## ZrSc4Ag (space group P4/mmm)
r²SCAN results
computed energy band gap: 0.00 eV

## SeS (selenium monosulfide) (space group P1)
HSE06+D3 results
computed energy band gap: 2.65 eV

## Li4K2PSb (space group Pmm2)
HSE results
computed energy band gap: 1.32 eV

## scheelite scandium orthovanadate, (110) biaxial strain, ε = -1%
HSE results
computed energy band gap: 3.85 eV
measured: unstrained ScVO4 (I41/amd): optical gap 3.49 eV (77 K, lowest band of the luminescence excitation spectrum)